DFT results

GGA-PBEsol predicts that Cd2Si2P3Sb in C2 (on the lattice of Cd2Si2P3As) (remark: without LO-TO splitting) has an ω_max(Γ) of 503 1/cm.
HSE predicts that Cd2Mg3S3Se2 in Imm2 has a formation enthalpy of -1.2 eV/atom.
PBEsol+U gives ErTeF in P4/nmm a net magnetization of 0.8 μ_B/atom.
r²SCAN gives BaMgSbF in P4/nmm a density of 4.820 g/cm^3, an average nearest-neighbour interatomic distance of 2.777 angstrom, an a of 4.604 angstrom, a c of 9.831 angstrom and a mean distance between the antimony site and the 4 closest atoms of 2.878 angstrom. Experiment gives it a = 4.573, c = 9.818 Å (LaOAgS-type (1111) tetragonal, 293 K, powder XRD).
SevenNet-0 (machine-learned potential) predicts that Ca2AlBiO6 in I4/m (remark: without LO-TO splitting) has an ω_max(Γ) of 667 1/cm.
PET-OMat-S (machine-learned potential) gives ScPt6Zn in P4/mmm a cell volume per atom of 16 Å^3/atom.
MS2 gives rutile-type ZrO2 in P42/mnm a calculated E_gap of 3.9 eV. In experiments on ZrO2 (phase not stated), the band gap is 5.6 eV.
GGA-PBEsol predicts that Cu2Zn4GeSi in P-6m2 has a density of states within about 0.2 eV of the Fermi energy of 0.328 states/eV per atom, a second-order elastic constant C11 of 125.7 GPa, a second-order elastic constant C12 of 127.3 GPa, a second-order elastic constant C13 of 64.89 GPa, a second-order elastic constant C33 of 132.7 GPa and a second-order elastic constant C44 of -1.46 GPa.
HISS predicts that TaNb2Au3 in P4/mmm (at the lattice parameters of TaNb2Rh3) has a density of states within about 0.2 eV of the Fermi energy of 0.426 states/eV per atom.
GGA-PBEsol gives CoSc3N in Pm-3m a lowest Γ-point phonon frequency excluding acoustic modes (imaginary reported as negative) of 45.84 1/cm.
r²SCAN+D4 gives Cs2ZnI3Cl in Immm a calculated minimum direct energy gap of 2.361 eV.
rVV10 gives Nb3Te2 in I4/mmm (biaxially strained by -1% in the (001) plane) a density of states within about 0.2 eV of the Fermi energy of 0.496 states/eV per atom, an E_strain of 3.459 meV/atom and an avg. in-plane stress (+ = tension) of -2.479 GPa.
GGA-PBEsol predicts that WVZrSnS8 in P-1 has a formation enthalpy of -0.8 eV/atom.
GGA-PBEsol gives ordered ZnS0.8Te0.2 in I-4 a second-order elastic constant C33 of 97.70 GPa, a second-order elastic constant C44 of 44.07 GPa, a ν_H of 0.305, an aggregate compressional wave velocity V_P of 4.941 km/s, a v_t (polycrystal) of 2.619 km/s and an elastic Debye temperature θ_D of 317.3 K.
HSE06+D3(BJ) gives BTe in Fmm2 a calculated E_gap of 1.9 eV.
r²SCAN predicts that Ge2MgS2Te in P3m1 has a second-order elastic constant C11 of 79.30 GPa, a second-order elastic constant C12 of 36.85 GPa, a second-order elastic constant C13 of 7.16 GPa, a second-order elastic constant C33 of 19.83 GPa and a second-order elastic constant C44 of -3.22 GPa.
GGA-PBEsol predicts that La2CuGaAl6 in P4mm has a second-order elastic constant C44 of 58.01 GPa, a ν_H of 0.244, an aggregate compressional wave velocity V_P of 5.557 km/s, a v_t (polycrystal) of 3.235 km/s and an elastic Debye temperature θ_D of 395.7 K.
vdW-DF3-opt2 gives Rb2ZrClI3Br2 in Cm a calculated E_gap of 1.8 eV.
evGW0@PBEsol predicts that ordered Ga0.25Al0.75N in P3m1 has a calculated minimum direct energy gap of 5.096 eV. Experimentally, Ga0.25Al0.75N (alloy, P63mc) has a band gap of 5.2 eV (film, doped, 295 K, photoluminescence).
HSE gives Hg2SnSiAs4 in I-42m a second-order elastic constant C33 of 91.97 GPa, a second-order elastic constant C44 of 39.77 GPa, a ν_H of 0.292, an aggregate compressional wave velocity V_P of 3.883 km/s, a v_t (polycrystal) of 2.106 km/s and an elastic Debye temperature θ_D of 235.6 K.
HISS predicts that HfNi2Si3 in P-4m2 has a calculated E_gap of 0.0 eV.
HSE predicts that Mn2FeSi in F-43m (remark: not the ground state; doubtful) has a second-order elastic constant C11 of -5.49 GPa, a second-order elastic constant C12 of 96.60 GPa and a second-order elastic constant C44 of -135.2 GPa.
HSE predicts that ScZr2N3 in C2/m has a cell volume per atom of 12 Å^3/atom.
TM predicts that TiPt2S5Se in P3m1 (remark: doubtful: the gap is so narrow that the bands may be crossed or inverted) has a calculated E_gap of 0.1 eV.